crystal	symmetry	system	experiment	functional	result
K3Na3Lu8O15	C2/m	-	-	r2SCANh	density 7.34 g/cm^3; decomposition energy (negative if stable) 44 meV atom⁻¹
cinnabar-type HgSe	P3221	-	HgSe (α, F-43m): formation enthalpy -60 kJ/mol (298.15 K, third-law evaluation, gas flow vapour pressure)	r2SCAN+rVV10	ΔEf -0.25 eV atom⁻¹
cubic AlPdMnTi	F4̄3m, no. 216	-	-	r2SCAN meta-GGA	highest magnetic moment on any atom 3.42 μ_B; saturation magnetization 0.00 T; absolute DOS spin polarization at EF 0.0 %; energy of the lowest non-ferromagnetic order relative to the ferromagnetic state -95.7 meV per magnetic atom
tetragonal KH₄F₅	I4̄2m, no. 121	-	-	DFT (PBE)	V/N 14.4 A^3/atom
orthorhombic PdKI₄	Pmmm, no. 47	-	-	r2SCAN+rVV10	density 4.21 g/cm^3; decomposition energy (negative if stable) 161 meV atom⁻¹; crystal binding energy relative to isolated atoms 2.41 eV atom⁻¹; electronic DOS g(EF) 0.36 per eV per atom
tetragonal MnCuTe₂	I4̄2d, no. 122	-	-	r2SCAN+rVV10	V/N 27.3 A^3/atom
tetragonal Co₂NbScSb₂	P4̄m2, no. 115	-	-	DFT (PBE)	density 7.63 g/cm^3; crystal binding energy relative to isolated atoms 5.04 eV atom⁻¹
tetragonal Ru₄NbHoGe₂	I4₁/amd, no. 141	spin-unpolarized	-	DFT (PBE)	density 10.77 g/cm^3
orthorhombic chlorocyanogen	Pmmn, no. 59	-	-	HSE06 hybrid DFT	calculated minimum vertical gap between the valence and conduction bands 7.36 eV
orthorhombic VAgK₂S₄	Fddd, no. 70	-	-	r2SCAN+rVV10	density 2.99 g/cm^3; decomposition energy (negative if stable) -23 meV atom⁻¹; crystal binding energy relative to isolated atoms 3.89 eV atom⁻¹
monoclinic SnNa₂Se₃	C2/m, no. 12	-	-	r2SCAN+rVV10	V/N 24.1 A^3/atom
K2S2	P-62m	-	formation enthalpy -432.2 kJ/mol (298 K)	HSEsol	ΔEf -1.04 eV atom⁻¹
monoclinic Ni₂O₃H₃Br	P2₁/m, no. 11	-	-	DFT (PBE)	ΔEf -0.79 eV atom⁻¹
scheelite-type hafnium germanate	-	-	-	a fit to the RPA's screening (on r2SCAN's bands)	inverse screening length 1.52 Å⁻¹
hexagonal Ni₅Ca	P6/mmm, no. 191	-	-	DFT (PBE)	magnetic anisotropy field μ₀H_K calculated with PBE 9.5 T; hardness parameter κ calculated with PBE 3.80; BH_max limit (DFT-PBE) 21 kJ/m³; magnetization μ_0M (PBE) 0.33 T
orthorhombic CuCaSr	Pnma, no. 62	-	-	r2SCAN meta-GGA	ΔEf 0.01 eV atom⁻¹
Tl2HgSiTe4	P4/nbm	-	-	r2SCAN+rVV10	magnetic moment per atom 0.00 μB per atom
triclinic Lu₆Sr₂O₁₁	P1, no. 1	-	-	r2SCAN meta-GGA	ΔEf -3.65 eV atom⁻¹
monoclinic Ag₃K₅F₁₂	C2/m, no. 12	-	-	r2SCAN meta-GGA	magnetic moment per atom 0.00 μB per atom
triclinic Cd₃K₅Rb₅O₈	P1, no. 1	-	-	r2SCAN meta-GGA	ΔEf -1.18 eV atom⁻¹
orthorhombic IrOsMo	Ama2, no. 40	-	-	r2SCAN meta-GGA	shear modulus 203 GPa; Young's modulus of elasticity 513 GPa
tetragonal BeCo₃Hf₂Si₄	P4̄m2, no. 115	-	-	r2SCAN meta-GGA	V/N 13.0 A^3/atom
K3MoReO8	R3m	-	-	r2SCAN meta-GGA	density 3.93 g/cm^3; decomposition energy (negative if stable) 4 meV atom⁻¹; crystal binding energy relative to isolated atoms 5.13 eV atom⁻¹
tetragonal MoTa₄C₅	I4/m, no. 87	-	-	r2SCAN meta-GGA	magnetic moment per atom 0.00 μB per atom
monoclinic Y₂BaSe₄	Pm, no. 6	-	-	HSEsol	ΔEf -2.21 eV atom⁻¹
tetragonal MnLi₂Te₂	P4̄2m, no. 111	-	-	r2SCAN meta-GGA	ΔEf -0.87 eV atom⁻¹
orthorhombic Fe₂U₃Si₇	Cmmm, no. 65	-	volume 16.44 Å³/atom (diffraction)	DFT (PBE)	V/N 16.2 A^3/atom
orthorhombic CrAlTlF₇	Cmcm, no. 63	-	-	r2SCAN+rVV10	calculated band gap Eg 3.18 eV
cubic InPt₂Sc	Fm3̄m, no. 225	-	-	DFT (PBE)	magnetic moment per atom 0.00 μB per atom
monoclinic Na₃MnCO₃As	P2₁, no. 4	-	-	r2SCAN meta-GGA	calculated minimum vertical gap between the valence and conduction bands 1.45 eV
tetragonal TcMnSr₂O₆	P4/mmm, no. 123	-	-	r2SCAN+U	ΔEf -2.52 eV atom⁻¹
NiC3Bi	R-3m	-	-	r2SCAN+rVV10	ΔEf 0.09 eV atom⁻¹